DFT results

At the SevenNet-0 (machine-learned potential) level, O6RbSbV2 [I-42m, no. 121] (at 6 GPa) shows an average volume per atom of 11 Å3/atom.
At the r²SCAN level, AsGa4In2PSb4 [Cm, no. 8] shows an average volume per atom of 28 Å3/atom.
According to r²SCAN, Cd2Ge3O8 [C2/m, no. 12] (-2.4% uniaxial strain along [100]) has an average volume per atom of 11 Å3/atom.
At the GGA-PBEsol level, ordered In0.75Ga0.25As [I4/mmm, no. 139] (-1.6% biaxial strain in the (001) plane) shows an average volume per atom of 21 Å3/atom.
At the MEAM (force field) level, AlN [F-43m] shows an average volume per atom of 10 Å3/atom. When AlN (P63mc) is measured, the volume is 10.43 Å³/atom (diffraction).
According to HSE, AsIn2PS6 [Imm2, no. 44] has an average volume per atom of 27 Å3/atom.
According to MACE-MPA-0+D3(BJ) (machine-learned potential), RhSeSO8 [Cm] (remark: doubtful: it relaxed to a cell whose proportions differ from the given one's by over 8%) has an average volume per atom of 15 Å3/atom.
According to PBEsol+SOC, CoGa5U [P4/mmm, no. 123] (+1% uniaxial strain along [001]) has an average volume per atom of 17 Å3/atom. Experimentally, unstrained CoGa5U (P4/mmm) has a volume of 17.24 Å³/atom (diffraction).